First-principles data

At the HSE06@PBE level, a two-dimensional structure of ordered W0.5Mo0.5S2 [Cm] (layer count 1) shows a computed band-gap energy of 2.4 eV. As measured, W0.5Mo0.5S2 (alloy, P63/mmc) has a band gap of 2.2 eV (1 layer, 300 K, scanning tunnelling spectroscopy).

According to PBE0@PBE, PtSnS4(110) surface [Imma] (10.2-Å-thick slab) has a computed band-gap energy of 2.0 eV.

At the HSE06 level, Sc2Se3 [Pnma] shows a computed band-gap energy of 1.0 eV. Experimentally, Sc2Se3 (Fddd) has a band gap of 2.13 eV.

At the AM05 level, AgAuPdSn [Pmn21] shows a computed band-gap energy of 0.0 eV.

According to HSE06@PBE, ordered Hf0.5Zr0.5O2(100) surface [I-4m2] (8.0-Å-thick slab) has a computed band-gap energy of 5.9 eV.

According to r2SCAN+rVV10, α-Ga2O3(0001) surface (6.7-Å-thick slab) has a computed band-gap energy of 3.7 eV. As measured, bulk Ga2O3 (α, corundum, R-3c) has a band gap of 5.1 eV.

At the HSE06@PBE level, GeHfO4(10-10) surface [P63mc] (5.2-Å-thick slab) shows a computed band-gap energy of 2.9 eV.

According to HSE06@PBE, phenacite-type Ge3N4 has a computed band-gap energy of 3.4 eV.

According to PBE0, Sc2ZnS4 [Fd-3m] has a computed band-gap energy of 2.3 eV. In experiments on Sc2ZnS4 (Fd-3m), the band gap is 2.07 eV (powder, diffuse reflectance).

At the PBE+D3 level, SrHBr(100) surface [P4/nmm] (6.3-Å-thick slab) shows a computed band-gap energy of 3.7 eV.

According to PBEsol, PbI2(001) surface [P42/mnm] (11.8-Å-thick slab) has a computed band-gap energy of 1.8 eV. As measured, bulk PbI2 (P-3m1) has a band gap of 2.6 eV (300 K).

At the HSE06 level, Pb3SSeTe [P3m1] shows a computed band-gap energy of 1.0 eV.

At the PBE level, D03 CoFe3(110) surface [Fm-3m] (6.0-Å-thick slab) shows a computed band-gap energy of 0.0 eV.

According to PBEsol, a sheet of MoO3-II [P21/m] (3 layers) has a computed band-gap energy of 1.6 eV. As measured, MoO3 (Pnma) has a band gap of 3.1 eV (n-type).

At the LDA level, ordered Zr0.5Ti0.5N(11-20) surface [R-3m] (4.7-Å-thick slab) shows a computed band-gap energy of 0.0 eV.

According to GW (G0W0 from PBE), InAlP2 [Pmn21] has a computed band-gap energy of 2.0 eV. When In0.5Al0.5P (zincblende random alloy, F-43m) is measured, the smallest direct gap is 2.6 eV (film, low-temperature optical absorption).